According to hybrid DFT (HSE06), AlGa6CN6 (C2221, No. 20) (dopants on mutually distant sites) (remark: doubtful: the moment doesn't fit the electron count, so bands are partly filled on this k-mesh) has a calculated max. energy gap near EF of 2.571 eV, a calculated HOMO-LUMO gap of 0.000 eV, a M_tot per cell of 0.667 μ_B and a largest local magnetic moment (spin contribution) of 0.145 μ_B.

At the r²SCAN+rVV10 level, a substitutional Rb impurity at the Cs site in RuCs2Cl6 (Fm-3m, No. 225) (1/8 substitution) (remark: doubtful: the cells may be in different spin or electronic states, so their differences needn't come from the stated change) shows a calculated max. energy gap near EF of 0.893 eV and a calculated HOMO-LUMO gap of 0.254 eV.

According to DFT (LDA), a substitutional S impurity at the O site (next to 2 Ge and 1 Sn) in ordered Sn0.5Ge0.5O2 (Cmmm, No. 65) (1/16 substitution) (remark: doubtful) has a calculated max. energy gap near EF of 0.471 eV.

At the HLE17 level, a substitutional Si impurity at the P site in Ag2NaPS4 (I-42m, No. 121) (1/4 substitution) shows a calculated max. energy gap near EF of 2.559 eV and a calculated HOMO-LUMO gap of 0.000 eV.

At the r²SCAN+D3(BJ)-ATM level, ordered K0.5Na0.5AuSe (Amm2, No. 38) shows a calculated max. energy gap near EF of 2.040 eV and a calculated HOMO-LUMO gap of 2.040 eV.

In the lab, MgSiO3 (enstatite, Pbca) shows a band gap of 8.8 eV (300 K, normal-incidence specular reflectance). According to vdW-DF-cx, MgSiO3 post-perovskite (Cmcm) has a calculated max. energy gap near EF of 5.303 eV and a calculated HOMO-LUMO gap of 5.303 eV.

At the r²SCAN+rVV10+SOC level, GeSi5 (P2, No. 3) shows a calculated max. energy gap near EF of 0.598 eV and a calculated HOMO-LUMO gap of 0.598 eV.

Measurements on SnZnO3 (phase not stated) find a band gap of 3.5 eV (1e+20 carriers per cm³). At the DD-r²SCANH level, SnZnO3 (R32, No. 155) shows a calculated max. energy gap near EF of 4.118 eV and a calculated HOMO-LUMO gap of 4.118 eV.

As measured, undoped Zr3N4 (cubic Th3P4 type, I-43d) has a band gap of 1.6 eV (direct; spectroscopy combined with theory, soft X-ray spectroscopy). According to r²SCAN+rVV10+SOC, a substitutional Pb impurity at the Zr site in c-Zr3N4 (I-43d, No. 220) (1/12 substitution) has a calculated max. energy gap near EF of 0.742 eV and a calculated HOMO-LUMO gap of 0.742 eV.

Experiment gives undoped LuLaO3 (perovskite, Pnma) an optical gap of 5.6 eV. According to DFT (PBEsol), a substitutional Hf impurity at the Lu site in orthorhombic LuLaO3 (1/8 substitution) has a calculated max. energy gap near EF of 3.809 eV and a calculated HOMO-LUMO gap of 0.000 eV.

According to Hartree-Fock, AuKRbAs (Ama2, No. 40) has a calculated max. energy gap near EF of 6.210 eV and a calculated HOMO-LUMO gap of 6.210 eV.

At the HSE06+D3(BJ) level, a neutral Se monovacancy (site 1 of 6) in ordered Ga0.75Al0.25Te0.25Se0.75 (P3m1, No. 156) (cell size N_atoms = 64) (remark: doubtful: the cell, or its vacuum, may be too small for this result) shows a calculated max. energy gap near EF of 1.289 eV and a calculated HOMO-LUMO gap of 1.289 eV.

At the hybrid DFT (HSE06) level, a neutral Al antisite on the Ge site in GeAl2O4 (Ama2, No. 40) (cell size N_atoms = 42) shows a calculated max. energy gap near EF of 2.561 eV, a calculated HOMO-LUMO gap of 2.561 eV, a M_tot per cell of 1 μ_B and a largest local magnetic moment (spin contribution) of 0.117 μ_B.

According to hybrid DFT (HSE06), a substitutional Au impurity at the Ni site (next to 1 Ge, 3 Si and 4 Ti) in ordered TiNiGe0.5Si0.5 (R3m, No. 160) (1/8 substitution) has a calculated max. energy gap near EF of 0.622 eV and a calculated HOMO-LUMO gap of 0.000 eV.

At the RS-DDH level, GaYI4 (C2/m, No. 12) shows a calculated max. energy gap near EF of 2.256 eV and a calculated HOMO-LUMO gap of 2.256 eV.

According to DD-RSH-CAM, a neutral Sc-on-In antisite (site 2 of 2) in YScIn2N4 (C2/m) (32-atom cell) has a calculated max. energy gap near EF of 2.373 eV and a calculated HOMO-LUMO gap of 2.373 eV.

In experiments on Cd0.5Zn0.5S0.5Se0.5 (wurtzite, P63mc), the band gap is 2.43 eV (film, 300 K, optical transmission). At the hybrid DFT (HSE06) level, a substitutional As impurity at the Se site in ordered Cd0.5Zn0.5S0.5Se0.5 (Pmn21, No. 31) (1/8 substitution) shows a calculated max. energy gap near EF of 1.893 eV and a calculated HOMO-LUMO gap of 0.000 eV.

According to HSE06+D3(BJ), ordered HfS1.25Se0.75 (P3m1, No. 156) has a calculated max. energy gap near EF of 1.402 eV and a calculated HOMO-LUMO gap of 1.402 eV.

According to DD-r²SCANH, S substituting for O (5-fold site) in Mg6ZrO8 (Fm-3m) (1 in 32) has a calculated max. energy gap near EF of 6.743 eV and a calculated HOMO-LUMO gap of 6.743 eV.

Experimentally, undoped ZnSiAs2 (chalcopyrite, I-42d) has a band gap of 1.7 eV (300 K, direct). According to hybrid DFT (HSE06), a substitutional Nb impurity at the Zn site in chalcopyrite ZnSiAs2 (1/10 substitution) has a calculated max. energy gap near EF of 0.606 eV, a calculated HOMO-LUMO gap of 0.606 eV, a M_tot per cell of 1 μ_B and a largest local magnetic moment (spin contribution) of 0.641 μ_B.

According to LC-ωPBE, a neutral O monovacancy (next to 2 Mn and 1 Pd) in PdMnO4 (P21/c, No. 14) (cell size N_atoms = 36) (remark: doubtful) has a calculated max. energy gap near EF of 6.601 eV and a calculated HOMO-LUMO gap of 6.601 eV.

According to B3LYP, a substitutional Zn impurity at the vanadium site in orthorhombic VInO4 (1/6 substitution) (remark: doubtful) has a calculated max. energy gap near EF of 1.596 eV.

According to DFT (LDA), a substitutional Cl impurity at the S site (site 5 of 7) in ordered Cd0.625Zn0.375S0.875Se0.125 (P3m1, No. 156) (1/21 substitution) (remark: doubtful) has a calculated max. energy gap near EF of 0.426 eV.

According to r²SCAN+SOC, a substitutional Ti impurity at the Y site in InSc2YN4 (C2/m, No. 12) (1/4 substitution) has a calculated max. energy gap near EF of 1.056 eV and a calculated HOMO-LUMO gap of 0.000 eV.

At the r²SCANh level, ordered InTe0.5Se0.375S0.125 (Pm, No. 6) shows a calculated max. energy gap near EF of 1.095 eV and a calculated HOMO-LUMO gap of 1.095 eV.

According to r²SCAN+D3(BJ)-ATM, a substitutional Sb impurity at the P site in a sheet of AgP2VS6 (1/4 substitution) (remark: not the ground state) has a calculated max. energy gap near EF of 0.545 eV and a calculated HOMO-LUMO gap of 0.545 eV.

At the DFT (PBEsol) level, a neutral Fr vacancy in Fr2AgInCl6 (Fm-3m) (40-atom cell) shows a calculated max. energy gap near EF of 0.830 eV and a calculated HOMO-LUMO gap of 0.000 eV.

According to DFT (PBEsol), a substitutional Te impurity at the Se site (site 2 of 2) in ordered Cd0.5Zn0.5S0.25Se0.75 (Amm2, No. 38) (1/12 substitution) has a calculated max. energy gap near EF of 0.692 eV and a calculated HOMO-LUMO gap of 0.692 eV.

According to vdW-DF2, a substitutional S impurity at the Te site in CdFr2Te2 (Ibam, No. 72) (1/12 substitution) has a calculated max. energy gap near EF of 1.347 eV and a calculated HOMO-LUMO gap of 1.347 eV.

According to hybrid DFT (HSE06), a neutral Se monovacancy in ordered PbS0.2Se0.4Te0.4 (Immm, No. 71) (cell size N_atoms = 30) has a calculated max. energy gap near EF of 0.357 eV and a calculated HOMO-LUMO gap of 0.357 eV.

According to hybrid DFT (HSE06), MgZrO3 (R-3) has a calculated max. energy gap near EF of 6.307 eV and a calculated HOMO-LUMO gap of 6.307 eV.

Experiment gives Sn3O4 (P21/c) a band gap of 2.46 eV (powder, nanostructure, UV-vis diffuse reflectance). According to DSH, As substituting for O (site 1 of 2) in Sn3O4 (P21/c) (1 in 16) (remark: doubtful: the moment doesn't fit the electron count, so bands are partly filled on this k-mesh) has a calculated max. energy gap near EF of 1.001 eV, a calculated HOMO-LUMO gap of 0.000 eV, a M_tot per cell of 0.750 μ_B and a largest local magnetic moment (spin contribution) of 0.150 μ_B.